Q: What does DFT-r2SCAN give for KPt2 (space group Fd-3m)?
A: The bulk modulus K is 117 GPa.

Q: What does HSE06+D3 give for beta-V2O5 (space group P21/m)?
A: The computed direct band gap is 3.34 eV, the mass density is 3.88 g/cm^3 and the decomposition energy (negative if stable) is 26 meV per atom.
Experimentally, V2O5 (Pmmn) has a smallest direct gap of 2.3 eV (powder, diffuse reflectance) and a density of 3.357 g/cm³.

Task: estimate the DFT-PBEsol result for KAg3In2 (space group Cmcm, no. 63).
Answer: minimum eigenvalue of the electron-phonon resistivity tensor ρe-ph at 300 K 21.66 μΩ-cm, resistivity anisotropy ρ_max/ρ_min 7.63, ρph(77 K) from Ziman's resistivity formula 9.31 μΩ-cm, temperature coefficient of the phonon-limited resistivity at 300 K 0.340 % per K, τ_Drude(300 K) 10.8 fs and unscreened plasma energy ħω_p calculated with the PBEsol functional 3.34 eV

Q: What does DFT-r2SCAN give for LaPd4Sn12 (space group Im-3)?
A: The mass density is 7.83 g/cm^3, the decomposition energy (negative if stable) is 33 meV per atom, the E_coh is 3.85 eV per atom and the Fermi-level density of states is 0.47 per eV per atom.

Q: What does DFT-r2SCAN give for corundum-type Mg4Nb2O9?
A: The formation energy per atom is -3.02 eV per atom.
In the lab, it shows a formation enthalpy of -4424 kJ/mol (powder, DSC heat of reaction of MgO with Nb2O5).

Task: estimate the r2SCAN+rVV10 result for the (2 0 1) facet of Cu2In2SiS6 (space group Cc, no. 9) (remark: may be polar).
Answer: E_surf 0.56 J m-2

Q: What does rev-vdW-DF2 give for BiSe2 (space group C2/m, no. 12)?
A: The formation energy per atom is -0.29 eV per atom.

Q: What does DFT-PBEsol give for BaPt (space group P63/mmc, no. 194)?
A: The V/N is 29.2 Å^3/atom.
As measured, BaPt (P63/mmc) has a volume of 30.01 Å³/atom (293 K, diffraction).

Task: estimate the DFT-r2SCAN result for VAl12 (space group Im-3).
Answer: bulk modulus K 90 GPa

Task: estimate the DFT-r2SCAN result for BiAlTeCl4 (space group I-4, no. 82).
Answer: V/N 31.9 Å^3/atom
In the lab, it shows a volume of 30.81 Å³/atom (diffraction).

Q: What does DFT-r2SCAN give for NbWB (space group Cmcm, no. 63)?
A: The width of the energy window where the principal components of Re ε differ in sign is 0.00 eV, the chroma is 5, the color coordinate L* is 78.2, the color coordinate a* is -1, the b* component in CIE L*a*b* color space is 5 and the lowest principal plasma energy is 4.40 eV.

Q: What does Boltzmann equation in r2SCAN give for LiLuSe2 (space group R-3m)?
A: The average frequency-normalised phonon broadening at 300 K at the r2SCAN level is 9.7 %.

Task: estimate the DFT-r2SCAN result for the (1 1 0) facet of MnNi7 (space group Fm-3m, no. 225).
Answer: work function φ 4.45 eV

Task: estimate the HSE06, on the structure from r2SCAN+U, of the electrons alone, at long wavelengths result for Sr2V3O9 (space group Cc, no. 9).
Answer: index of refraction 1.964 and optical anisotropy Δn 0.043

Task: estimate the HSE06+D3 result for Bi2OSe2 (space group P4/nmm, no. 129).
Answer: formation energy per atom -0.68 eV per atom

Task: estimate the r2SCAN+U result for Li8CoO6 (space group P63cm, no. 185).
Answer: bulk modulus K 80 GPa

Task: estimate the DD-RSH-CAM with spin-orbit coupling result for wurtzite CdSe.
Answer: computed Eg^dir − Eg (DD-RSH-CAM) 0.00 eV

Task: estimate the DFT-r2SCAN result for CuMnO2 (space group C2/m).
Answer: largest atom-resolved magnetic moment 3.26 Bohr magnetons, net magnetization 0.00 T and energetic preference for ferromagnetism over the lowest-lying alternative ordering -49 meV per magnetic atom
As measured, it has an ordered moment of 3.03 μB (for Mn, roughly, at 4 K, by neutron diffraction, on a powder).

Q: What does DFT-r2SCAN give for SrCa3Si4 (space group Pmm2)?
A: The mass density is 2.69 g/cm^3, the decomposition energy (negative if stable) is 10 meV per atom, the E_coh is 3.92 eV per atom and the Fermi-level density of states is 0.35 per eV per atom.

Task: estimate the DFT-r2SCAN result for Li2CuSn (space group F-43m, no. 216).
Answer: mass density 5.32 g/cm^3, decomposition energy (negative if stable) -11 meV per atom, E_coh 2.91 eV per atom and Fermi-level density of states 0.25 per eV per atom

Task: estimate the r2SCAN+rVV10 result for alpha-GaTe.
Answer: bulk modulus K 24 GPa
In experiments on GaTe (C2/m), the bulk modulus is 30 GPa (lattice constants under pressure).

Q: What does r2SCANh give for Ti2Si2O7 (space group C2/m, no. 12) (spin-unpolarized)?
A: The V/N is 10.9 Å^3/atom.

Task: estimate the DFT-PBEsol result for Zn3Te2Se (space group Imm2, no. 44) (temperature: 300).
Answer: κ_lat,c (300 K, BTE, PBEsol) 10.83 W/(m K)

Task: estimate the derived from AMSET without the carriers' screening of phonons (r2SCAN's bands fitted to HSE06's, with spin-orbit coupling), and from the phonons' Boltzmann equation (r2SCAN+rVV10) result for Ba3CeTe7 (space group Imm2, no. 44).
Answer: peak n-type ZT at 300 K with the calculated lattice thermal conductivity 0.4732